Sn3P4 (space group R-3m, #166)
functional: PET-MAD-S 1.6 (machine-learned potential)
atomic volume: 24.2 Å³/atom

Ba2SrLu4O9 (space group R32, #155)
functional: SevenNet-l3i5 (machine-learned potential)
atomic volume: 16.1 Å³/atom

Sc6Se2Te3S (space group C2, #5)
functional: PET-OMAD-S (machine-learned potential)
atomic volume: 21.6 Å³/atom

AlPtPd2 (space group C2/m, #12)
functional: r2SCAN+SOC
atomic volume: 14.6 Å³/atom

Au2SiTe4 (space group I-42m, #121)
functional: PET-OMat-S (machine-learned potential)
atomic volume: 30.9 Å³/atom

Np4S3O (space group Pm-3m, #221)
functional: PBEsol
atomic volume: 18.4 Å³/atom

HfZrPd2Ge2 (space group Pmn21)
functional: PET-OMat-S+D3(BJ) (machine-learned potential)
atomic volume: 16.6 Å³/atom

Zr3Ta2C5 (space group C2/m, #12)
functional: PBEsol
atomic volume: 11.9 Å³/atom

BaMgGe (space group Pnma, #62)
functional: LDA
atomic volume: 26.2 Å³/atom
observed: BaMgGe (P4/nmm): volume 28.42 Å³/atom (diffraction)

In4Al2P3As3 (space group Cm, #8)
functional: PET-OMat-S (machine-learned potential)
atomic volume: 25.9 Å³/atom

SnGeSb3O10 (space group C2, #5)
functional: PBEsol
atomic volume: 12.7 Å³/atom

TaPO5 (space group P4/nmm)
functional: optB88-vdW
atomic volume: 12.0 Å³/atom
observed: TaPO5 (P21/c): volume 14.08 Å³/atom (diffraction)